Simulation summary

| crystal | space group | system | functional | remark | result | experiment |
|---|---|---|---|---|---|---|
| Hf2Ti2CN3 | Pmm2 | (010) plane strained biaxially by +3%, remaining dimensions unchanged | PBE | - | mean distance to the nearest neighbour 2.218 Å; shortest distance from C to its first shell of neighbours 2.228 Å; longest distance from C to its first shell of neighbours 2.308 Å | - |
| CoCu | Cmme | - | EAM (force field) | - | lowest optical phonon at the zone centre (negative if imaginary) -63.20 cm⁻¹ | - |
| CoSe | Fm-3m | at 3 GPa | PBE | - | elastic constant C44 17.84 GPa; Poisson's ratio (Hill average) 0.379 | - |
| tetragonal SrRuO3 | I4/mcm | ε_[110] = +2.4%, uniaxial | LDA | - | density of states within about 0.2 eV of the Fermi level 0.829 states/eV per atom; spin polarisation near the Fermi level -15.77 %; largest spin moment on one atom 0.353 μB; energy relative to the unstrained cell 2.723 meV/atom; uniaxial stress, positive in tension 3.601 GPa | unstrained SrRuO3 (perovskite, Pnma): ordered moment 1.4 μB (for Ru, neutron diffraction) |
| Al2Ga2N3As | Cm | - | LDA | - | energy of formation -0.73 eV/atom | - |
| ScAlN2 | P4/mmm | - | PET-MAD-S 1.6+D3(BJ) (machine-learned potential) | - | volume 9.8 Å³/atom | - |
| WMoS2Se2 | P-3m1 | - | HSE06@PBE | - | computed band gap 0.88 eV | WMoS2Se2 (alloy, P63/mmc): optical gap 1.74 eV (nanostructure, UV-Vis absorbance) |
| Ti3CN2 | P21/m | -2% biaxial strain in the (001) plane | PBE | - | volume 9.5 Å³/atom | - |
| Cr2Tl | I4/mmm | - | SevenNet-0 (machine-learned potential) | - | energy of formation 0.58 eV/atom | - |
| GaAl5P6 | Pmm2 | - | MACE-MPA-0 (machine-learned potential) | - | volume 20.7 Å³/atom | - |
| NaBiTe2 | I41/amd | - | PBE | - | computed band gap 0.40 eV | - |
| cubic zinc-blende AlN | - | using the GaN cell parameters | HSE06 | - | computed band gap 4.45 eV | unstrained AlN (zincblende, F-43m): band gap 5.34 eV |
| In2Al2O3S3 | R3 | pressure: 10 GPa | r2SCAN | - | density of states within about 0.2 eV of the Fermi level 0.133 states/eV per atom | - |
| Mg3Al2N4 | C2/c | ε_[100] = +1.2%, uniaxial | PBE | - | volume 11.1 Å³/atom | - |
| In2GaP2As | Imm2 | - | PBEsol | - | lowest optical phonon at the zone centre (negative if imaginary) 56.47 cm⁻¹ | - |
| WTe2 | - | two-dimensional (2D) nanosheet | PET-OMAD-S (machine-learned potential) | - | lowest optical phonon at the zone centre (negative if imaginary) 119.0 cm⁻¹ | - |
| In2PAs | Ima2 | - | PBE+rVV10L | doubtful: it includes the strain energy of another functional's geometry | energy of formation -0.19 eV/atom | - |
| L10 NiCu | P4/mmm | (001) biaxial strain, ε = -1.6% | EAM (force field) | without LO-TO splitting | top optical phonon 278 cm-1 | - |
| ZnGeN2 | P3m1 | - | PBEsol | doubtful: it includes the strain energy of another functional's geometry | energy relative to the R3m structure 11.96 meV/atom | - |
| NaBr | Fm-3m | on the lattice of AgBr | PBEsol | - | computed smallest direct gap 4.485 eV | unstrained NaBr (NaCl structure, Fm-3m): band gap 7.5 eV (approximate value) |
| Fe3Co3Pt2 | Pmmm | ε_[100] = +1.5%, uniaxial | PBEsol | doubtful | uniaxial stress, positive in tension 2.379 GPa | - |
| MnFe2Ga | I4/mmm | (001) plane strained biaxially by +2.25%, remaining dimensions unchanged | PBEsol | - | density of states within about 0.4 eV of the Fermi level 0.920 states/eV per atom; largest spin moment on one atom 2.384 μB; mean in-plane stress, positive in tension 10.41 GPa | - |
| SnPbSeTe | P4/mmm | - | rev-vdW-DF2 | - | volume 32.2 Å³/atom | - |
| ilmenite-type CdSnO3 | - | (0001) biaxial strain, ε = -0.5% | PBEsol+D3 | - | volume 13.0 Å³/atom | - |